{"compound": "triclinic ordered TaAs0.75P1.25", "space_group": "P1, triclinic", "method": "PET-OMAD-S (machine-learned potential)", "Hill shear modulus [GPa]": 97.21, "VRH-averaged elastic modulus E [GPa]": 240.2, "maximum zone-centre vibrational frequency of the computational cell [1/cm]": 374.4, "enthalpy of mixing ΔH_mix from the C2/m end members TaAs2 and TaP2 [meV atom⁻¹]": 14.13, "ν_VRH": 0.235, "isotropic aggregate V_P [km s⁻¹]": 5.487}
{"compound": "ZrAuAl", "space_group": "P-6m2", "method": "MACE-MPA-0 (machine-learned potential)", "Hill shear modulus [GPa]": 58.58, "VRH-averaged elastic modulus E [GPa]": 151.1, "elastic stiffness coefficient c11 [GPa]": 223.4, "elastic stiffness coefficient c12 [GPa]": 105.0, "elastic stiffness coefficient c13 [GPa]": 74.55, "elastic stiffness coefficient c33 [GPa]": 152.0}
{"compound": "monoclinic AlCoLi2O4", "space_group": "P2/m, monoclinic", "method": "PET-OMat-S (machine-learned potential)", "Hill shear modulus [GPa]": 81.55, "VRH-averaged elastic modulus E [GPa]": 203.6, "ν_VRH": 0.248, "isotropic aggregate V_P [km s⁻¹]": 7.660, "isotropic aggregate V_S [km s⁻¹]": 4.433, "Debye temperature (elastic) [K]": 726.7}
{"compound": "tetragonal ordered Cs2Se0.5Te0.5", "space_group": "P4/mmm, tetragonal", "method": "DFT-PBEsol", "Hill shear modulus [GPa]": 4.80, "VRH-averaged elastic modulus E [GPa]": 12.77, "elastic stiffness coefficient c11 [GPa]": 18.45, "elastic stiffness coefficient c12 [GPa]": 9.90, "elastic stiffness coefficient c13 [GPa]": 8.54}
{"compound": "hexagonal Co3Ta4", "space_group": "P6/mmm, hexagonal", "method": "PET-OMat-S (machine-learned potential)", "Hill shear modulus [GPa]": 91.56, "VRH-averaged elastic modulus E [GPa]": 238.9, "elastic stiffness coefficient c11 [GPa]": 359.5, "elastic stiffness coefficient c12 [GPa]": 123.8, "elastic stiffness coefficient c13 [GPa]": 114.6, "elastic stiffness coefficient c33 [GPa]": 409.6}
{"compound": "rhombohedral AgBi4LaS8", "space_group": "R3m, rhombohedral", "method": "PET-OMat-S (machine-learned potential)", "Hill shear modulus [GPa]": 9.88, "VRH-averaged elastic modulus E [GPa]": 27.60, "elastic stiffness coefficient c11 [GPa]": 65.17, "elastic stiffness coefficient c12 [GPa]": 41.44, "elastic stiffness coefficient c13 [GPa]": 34.20, "elastic stiffness coefficient c33 [GPa]": 53.99}
{"compound": "InB3P4", "space_group": "Cm", "method": "MACE-MPA-0 (machine-learned potential)", "Hill shear modulus [GPa]": 52.64, "VRH-averaged elastic modulus E [GPa]": 137.6, "ν_VRH": 0.307, "calculated Vickers hardness (empirical relation) [GPa]": 7.948, "isotropic aggregate V_P [km s⁻¹]": 6.966, "isotropic aggregate V_S [km s⁻¹]": 3.678}
{"compound": "tetragonal ordered Zn0.5Hg0.5SnAs2", "space_group": "I-4, tetragonal", "method": "MACE-MPA-0 (machine-learned potential)", "Hill shear modulus [GPa]": 17.28, "VRH-averaged elastic modulus E [GPa]": 46.69, "maximum zone-centre vibrational frequency of the computational cell [1/cm]": 216.2, "enthalpy of mixing ΔH_mix from the I-42d end members HgSnAs2 and ZnSnAs2 [meV atom⁻¹]": 7.196, "ν_VRH": 0.351, "isotropic aggregate V_P [km s⁻¹]": 3.543}
{"compound": "AgIn4AlTe8", "space_group": "P-42m", "method": "DFT-PBEsol", "Hill shear modulus [GPa]": 13.93, "VRH-averaged elastic modulus E [GPa]": 35.71, "elastic stiffness coefficient c11 [GPa]": 40.28, "elastic stiffness coefficient c12 [GPa]": 22.21, "elastic stiffness coefficient c13 [GPa]": 20.89}
{"compound": "monoclinic Ba2PbSe3SrTe", "space_group": "Pm, monoclinic", "method": "PET-OMAD-S (machine-learned potential)", "Hill shear modulus [GPa]": 20.90, "VRH-averaged elastic modulus E [GPa]": 53.23, "ν_VRH": 0.273, "isotropic aggregate V_P [km s⁻¹]": 3.415, "isotropic aggregate V_S [km s⁻¹]": 1.907, "Debye temperature (elastic) [K]": 195.6}
{"compound": "ZnSiN2", "space_group": "R3m", "method": "SevenNet-l3i5+D3(BJ) (machine-learned potential)", "Hill shear modulus [GPa]": 85.57, "VRH-averaged elastic modulus E [GPa]": 224.2, "elastic stiffness coefficient c11 [GPa]": 337.8, "elastic stiffness coefficient c12 [GPa]": 133.9, "elastic stiffness coefficient c13 [GPa]": 110.2, "elastic stiffness coefficient c33 [GPa]": 386.2}
{"compound": "hexagonal ordered In1.5Al0.5O3", "space_group": "P-6m2, hexagonal", "method": "DFT-PBEsol", "Hill shear modulus [GPa]": 62.32, "VRH-averaged elastic modulus E [GPa]": 167.1, "elastic stiffness coefficient c11 [GPa]": 261.1, "elastic stiffness coefficient c12 [GPa]": 165.8, "elastic stiffness coefficient c13 [GPa]": 117.1}
{"compound": "tetragonal CMo2Si2Sr", "space_group": "P4/mmm, tetragonal", "method": "PET-OMAD-S (machine-learned potential)", "Hill shear modulus [GPa]": 93.99, "VRH-averaged elastic modulus E [GPa]": 230.8, "elastic stiffness coefficient c11 [GPa]": 356.8, "elastic stiffness coefficient c12 [GPa]": 59.12, "elastic stiffness coefficient c13 [GPa]": 64.55, "elastic stiffness coefficient c33 [GPa]": 213.3}
{"compound": "orthorhombic AgAl7", "space_group": "Pmmm, orthorhombic", "method": "PET-OMAD-S (machine-learned potential)", "Hill shear modulus [GPa]": 32.52, "VRH-averaged elastic modulus E [GPa]": 86.50, "ν_VRH": 0.330, "isotropic aggregate V_P [km s⁻¹]": 5.807, "isotropic aggregate V_S [km s⁻¹]": 2.927, "Debye temperature (elastic) [K]": 386.0}
{"compound": "hexagonal Co2In3Ta3", "space_group": "P-62m, hexagonal", "method": "MACE-MPA-0 (machine-learned potential)", "Hill shear modulus [GPa]": 60.66, "VRH-averaged elastic modulus E [GPa]": 161.6, "elastic stiffness coefficient c11 [GPa]": 242.5, "elastic stiffness coefficient c12 [GPa]": 130.3, "elastic stiffness coefficient c13 [GPa]": 122.4, "elastic stiffness coefficient c33 [GPa]": 210.6}
{"compound": "tetragonal Al5AsBi2P2", "space_group": "I-4m2, tetragonal", "method": "DFT-PBEsol", "Hill shear modulus [GPa]": 32.08, "VRH-averaged elastic modulus E [GPa]": 82.32, "elastic stiffness coefficient c11 [GPa]": 116.5, "elastic stiffness coefficient c12 [GPa]": 27.38, "elastic stiffness coefficient c13 [GPa]": 47.97}
{"compound": "MgCdZn4S6", "space_group": "Pmm2", "method": "PET-OMat-S+D3(BJ) (machine-learned potential)", "Hill shear modulus [GPa]": 26.21, "VRH-averaged elastic modulus E [GPa]": 69.90, "ν_VRH": 0.333, "isotropic aggregate V_P [km s⁻¹]": 5.165, "isotropic aggregate V_S [km s⁻¹]": 2.583, "Debye temperature (elastic) [K]": 313.7}
{"compound": "trigonal CN5Ta5V", "space_group": "P3m1, trigonal", "method": "SevenNet-0 (machine-learned potential)", "Hill shear modulus [GPa]": 115.7, "VRH-averaged elastic modulus E [GPa]": 308.9, "elastic stiffness coefficient c11 [GPa]": 478.4, "elastic stiffness coefficient c12 [GPa]": 211.2, "elastic stiffness coefficient c13 [GPa]": 191.7, "elastic stiffness coefficient c33 [GPa]": 683.0}
{"compound": "hexagonal Ni6P4Zr", "space_group": "P-6m2, hexagonal", "method": "SevenNet-l3i5 (machine-learned potential)", "Hill shear modulus [GPa]": 50.80, "VRH-averaged elastic modulus E [GPa]": 140.8, "elastic stiffness coefficient c11 [GPa]": 290.7, "elastic stiffness coefficient c12 [GPa]": 181.3, "elastic stiffness coefficient c13 [GPa]": 163.4, "elastic stiffness coefficient c33 [GPa]": 259.7}
{"compound": "tetragonal Ru3Ti4W", "space_group": "P4/mmm, tetragonal", "method": "MACE-MPA-0 (machine-learned potential)", "Hill shear modulus [GPa]": 94.06, "VRH-averaged elastic modulus E [GPa]": 245.3, "elastic stiffness coefficient c11 [GPa]": 371.4, "elastic stiffness coefficient c12 [GPa]": 130.0, "elastic stiffness coefficient c13 [GPa]": 120.5, "elastic stiffness coefficient c33 [GPa]": 395.1}
{"compound": "orthorhombic Co3Ge2Mn3SiZr3", "space_group": "Imm2, orthorhombic", "method": "DFT-PBEsol", "Hill shear modulus [GPa]": 93.39, "VRH-averaged elastic modulus E [GPa]": 243.0, "maximum zone-centre vibrational frequency of the computational cell [1/cm]": 318.6, "enthalpy of mixing ΔH_mix from the F-43m end members ZrMnCoGe and ZrMnCoSi [meV atom⁻¹]": -0.438, "ν_VRH": 0.301, "isotropic aggregate V_P [km s⁻¹]": 6.274}
{"compound": "orthorhombic ordered Ti0.5Zr0.5O2", "space_group": "Pmc21, orthorhombic", "method": "DFT-PBEsol", "Hill shear modulus [GPa]": 22.07, "VRH-averaged elastic modulus E [GPa]": 54.40, "ν_VRH": 0.233, "isotropic aggregate V_P [km s⁻¹]": 4.559, "isotropic aggregate V_S [km s⁻¹]": 2.692, "measured": "Ti0.5Zr0.5O2 (alloy, Pbcn): Young's modulus = 161 GPa (impulse excitation on ceramics of several porosities)"}
{"compound": "triclinic ordered MgSiPSb0.5As0.5", "space_group": "P1, triclinic", "method": "MACE-MPA-0+D3(BJ) (machine-learned potential)", "Hill shear modulus [GPa]": 23.10, "VRH-averaged elastic modulus E [GPa]": 62.79, "maximum zone-centre vibrational frequency of the computational cell [1/cm]": 456.4, "enthalpy of mixing ΔH_mix from the Cc end members MgSiPAs and MgSiPSb [meV atom⁻¹]": 7.353, "ν_VRH": 0.359, "isotropic aggregate V_P [km s⁻¹]": 5.658}
{"compound": "hexagonal Al2CuRu", "space_group": "P63mc, hexagonal", "method": "MACE-MPA-0 (machine-learned potential)", "Hill shear modulus [GPa]": 54.41, "VRH-averaged elastic modulus E [GPa]": 142.8, "elastic stiffness coefficient c11 [GPa]": 236.7, "elastic stiffness coefficient c12 [GPa]": 97.73, "elastic stiffness coefficient c13 [GPa]": 68.42, "elastic stiffness coefficient c33 [GPa]": 205.9}